{"compound": "Ga2InSb3", "space_group": "Cmc21, no. 36", "method": "DFT-r2SCAN", "remark": "without LO-TO splitting", "top zone-centre optical mode [cm-1]": 217}
{"compound": "CaInNY2", "space_group": "P4/mmm, no. 123", "method": "SevenNet-0 (machine-learned potential)", "wavenumber of the lowest-lying optical phonon at the Brillouin zone centre (negative if imaginary) [cm-1]": 61.43}
{"compound": "MoNi3", "space_group": "P63/mmc", "lab value": "MoNi3 (Pmmn): volume = 11.90 Å³/atom (diffraction)", "method": "HSEsol", "cell volume per atom [Å3/atom]": 11.2}
{"compound": "MoN3NbZr", "space_group": "P6322, no. 182", "method": "DFT-HSE06", "cell volume per atom [Å3/atom]": 10.8}
{"compound": "AuLaO2", "space_group": "P21/m, no. 11", "method": "DFT-r2SCAN", "cell volume per atom [Å3/atom]": 19.0}
{"compound": "1T-Se2Ta", "space_group": "P-3m1, no. 164", "system": "+2% strain along the [1-100] axis, no transverse cell relaxation", "method": "rVV10", "remark": "without LO-TO splitting", "top zone-centre optical mode [cm-1]": 245}
{"compound": "Co3PtSr2", "space_group": "R-3m, no. 166", "method": "MACE-MPA-0 (machine-learned potential)", "modulus of rigidity (Hill average) [GPa]": 32.88, "Hill Young's modulus E_H [GPa]": 87.45, "second-order elastic constant C11 [GPa]": 134.3, "second-order elastic constant C12 [GPa]": 64.65, "second-order elastic constant C13 [GPa]": 63.27, "second-order elastic constant C33 [GPa]": 120.5}
{"compound": "CdMg2O4Zn", "space_group": "Pmmm, no. 47", "method": "DFT-HSE06", "m_e* [m_0]": 0.24}
{"compound": "AlInN4Sc2", "space_group": "P2/m, no. 10", "method": "SCAN", "remark": "doubtful: it includes the strain energy of another functional's geometry", "heat of formation [eV atom⁻¹]": -1.34}
{"compound": "zinc blende GeSn", "system": "at 2 GPa", "method": "DFT-HSE06", "remark": "doubtful", "calculated lowest direct bandgap [eV]": 0.283}
{"compound": "Sn2Sr", "space_group": "I41/amd, no. 141", "method": "DFT-PBEsol", "second-order elastic constant C33 [GPa]": 77.72, "second-order elastic constant C44 [GPa]": 5.98, "directionally averaged bare plasma frequency [eV]": 3.970, "Drude ħω_p (ab-plane component) [eV]": 3.747, "c-axis unscreened plasma energy [eV]": 4.383, "direction-averaged ρλ [10⁻¹⁶ Ω m²]": 21.44}
{"compound": "S2Se4Zr3", "space_group": "P3m1, no. 156", "method": "DFT (LDA)", "heat of formation [eV atom⁻¹]": -1.52}
{"compound": "Mg2SSe", "space_group": "P3m1, no. 156", "method": "DFT (LDA)", "calculated lowest direct bandgap [eV]": 2.774}
{"compound": "KBeSb", "space_group": "P-6m2", "method": "DFT-HSE06", "Debye temperature Θ_D from the average sound velocity [K]": 290.0}
{"compound": "Be2Br6CsK", "space_group": "Cm, no. 8", "method": "DFT (LDA)", "remark": "doubtful: it relaxed to a cell whose proportions differ from the given one's by over 8%", "cell volume per atom [Å3/atom]": 27.7}
{"compound": "RuPt", "space_group": "P4/mmm", "method": "DFT-r2SCAN", "N(E) within ~0.4 eV of E_F [states/eV per atom]": 1.298, "modulus of rigidity (Hill average) [GPa]": 161.5, "Hill Young's modulus E_H [GPa]": 412.3, "frequency of the highest optical mode at Γ in the computed cell [cm-1]": 206.0, "ν_VRH": 0.277, "longitudinal sound velocity v_l (polycrystalline) [km s⁻¹]": 5.532}